Calculated properties

Measurements on Tl3AsS4 (Pnma) find a band gap of 1.8 eV. fangite (Tl$_{3}$AsS$_{4}$) was studied in HSE06, where its calculated electronic band gap equals 2.67 eV.
Within r2SCAN+rVV10, monoclinic CaSi$_{2}$O$_{5}$ is found to have an isotropic shear modulus of 68.5 GPa, an effective isotropic Young modulus Y of 183 GPa, an aggregate Poisson's ratio of 0.335, a stiffness matrix element C11 of 284 GPa, a stiffness matrix element C12 of 93.4 GPa and a stiffness matrix element C13 of 98.2 GPa.
In the lab, MoO3 (Pnma) shows an optical gap of 3.1 eV (α, orthorhombic, powder, 298 K, approximate, UV-Vis diffuse reflectance). Within HISS, alpha-MoO3 (space group Pnma) (on the r2SCAN+rVV10 structure) is found to have a calculated electronic band gap of 3.90 eV.
Experimentally, Y2SiO5 (C2/c) has an electronic permittivity of 3.16 (greatest principal value, infrared generalized ellipsometry). X2-yttrium oxyorthosilicate (space group C2/c) was studied in RPBE, where its ion-clamped dielectric constant equals 3.44.
Cs$_{2}$CO$_{3}$ (dicesium carbonate) (space group P2$_{1}$/c) was studied in vdW-DF-cx (remark: it relaxed far from the starting structure), where its calculated E$_{g}$^dir equals 3.72 eV.
In experiments on Nd10OSe14 (I41/acd), a = 15.598, c = 20.629 Å (293 K, diffraction). Nd$_{10}$OSe$_{14}$ (space group I4$_{1}$/acd) was studied in BEEF-vdW, where its length of lattice vector a equals 15.838 Å and its c equals 20.946 Å.
Experiment gives Au (Fm-3m) a C44 of 42 GPa (fcc, 298 K). fcc gold was studied in PBE+D3, where its stiffness matrix element C33 equals 182 GPa, its stiffness matrix element C44 equals 36.6 GPa and its stiffness matrix element C66 equals 36.6 GPa.
Experiment gives AgBr (Fm-3m) a band gap of 2.7 eV (indirect). bromargyrite (silver monobromide) (based on the r2SCAN crystal structure) was studied in B3LYP, where its calculated electronic band gap equals 2.32 eV.
Experiment gives CaMoO4 (I41/a) a band gap of 3.87 eV (powder, optical band gap). Within HSEsol, scheelite-type calcium molybdenum oxide (space group I4$_{1}$/a) is found to have a calculated electronic band gap of 5.03 eV.
Experimentally, Zn3P2 (P42/nmc) has a band gap of 1.5 eV (300 K, direct). Within r2SCAN+rVV10, alpha-trizinc diphosphide is found to have a calculated E$_{g}$^dir of 0.67 eV.
Within rVV10, Ag8SiS6 (space group Pna21) (remark: it relaxed far from the starting structure) is found to have a heat of formation of -0.21 eV atom⁻¹.
Within revTPSS, ThCr2Si2-type BaPd2As2 (space group I4/mmm) is found to have a heat of formation of -0.76 eV atom⁻¹.
When GaV4S8 (rhombohedral lacunar spinel, R3m) is measured, the ordered moment is 0.22 μB (for V, 1.5 K, powder neutron diffraction). Within vdW-DF3-opt2, GaV4S8 (space group F-43m) is found to have a μ$_{spin}$(V) of 0.16 μB.
YAu$_{3}$ (space group Pmmn) was studied in revTPSS, where its volume per atom equals 19.2 Å³ per atom.
Within revPBE, thiospinel zinc thiochromite is found to have a highest phonon frequency as q → 0 including the nonanalytic term of 363 cm-1.
Measurements on CrF2 (P21/c) find a formation enthalpy of -757 kJ/mol (298 K). Within OFR2, CrF$_{2}$ (chromous fluoride) (space group P2$_{1}$/c) is found to have a heat of formation of -2.25 eV atom⁻¹.